First-principles data

formula	symmetry	system	theory	remark	calculated band gap [eV]	lab value
cubic AlP	-	-	GW (G₀W₀@PBE)	-	2.24	band gap = 2.5 eV
hcp K	-	(0001) face, 7.8 Å film	GGA-PBE	-	0.00	bulk K (phase not stated): band gap = 0 eV (a metal, no gap)
beta-PtI₂	#14	(001) face, 6.8 Å film	HSE06@PBE	-	0.85	-
ZnO	-	(101̄0) face, 8.4 Å film	PW91	-	1.24	bulk ZnO (wurtzite, P63mc): band gap = 3.37 eV (bulk)
PtAl	-	slab model of the (110) surface, about 13 Å thick, with Mn for the outermost Al	PBE+rVV10L	-	0.00	-
In₂AlP₃	#156	(112̄0) face, 8.2 Å film	HSE	-	2.14	-
BiSeI	#62	(010) face, 4.2 Å film	HSE06@PBE	-	2.85	bulk BiSeI (SbSI type, Pnma): band gap = 1.32 eV
AlF₃	#166	-	GGA-PBEsol	-	7.55	AlF3 (R-3c): band gap = 11.0 eV (approximate value)
NaSbSeTe	#31	free-standing 2D crystal, 1 layer	HSE	doubtful: the k-mesh, or the interpolation on it, may be too coarse	0.47	-
ferroselite (FeSe₂)	-	-	HSEsol	-	1.57	band gap = 0.9 eV
PdAu	#166	(112̄0) face, 4.3 Å film	GGA-PBE	-	0.00	-
Au₂Cu	#164	(0001) face, 6.7 Å film	r²SCAN	-	0.00	-
InGa₂Sb₃	#119	(100) face, 4.4 Å film	PBEsol+D3	-	0.80	-
ordered Sn₀.₂₅Ge₀.₇₅S₀.₃₇₅Se₀.₆₂₅	#6	free-standing 2D crystal, 1 layer	DFT-LDA	-	0.90	-
Na2Be2O3	P21/c	(001) surface, 7.4 Å film	HSE06@PBE	-	4.53	-
alpha-GeTe	R3m	-	HSE06@PBE	-	0.62	optical gap = 0.8 eV (crystalline, approximate absorption edge, probably Burstein-shifted above the true gap)
HfTiO4	P2/c	(001) surface, 10.1 Å film	HSE	-	3.81	HfTiO4 (orthorhombic, Pbcn): optical gap = 3.42 eV (film, as deposited, indirect allowed transition, XPS Hf:Ti 0.48:0.52, optical absorption)
Au₂As₃	#12	-	DFT-LDA	-	0.00	-
BAs	#194	free-standing 2D crystal, 2 layers	HSEsol	-	0.63	bulk BAs (cubic (zinc blende), F-43m): band gap = 1.82 eV (single crystal, 300 K, UV-visible absorption)
TlIn	#166	(112̄0) face, 8.7 Å film	LDA (VWN)	-	0.00	bulk TlIn (phase not stated): band gap = 0 eV (a metal, no gap)
TiZr	Pmmn	-	GGA-PBE	-	0.00	-
ordered Zr₀.₅Ti₀.₅S₂	#11	-	GGA-PBE	-	0.49	-
Ba4BiAs	Cmcm	-	GGA-PBEsol	-	0.00	-
Cs2KRbS6	Cm	(010) surface, 7.6 Å film	HSE06@PBE	-	2.75	-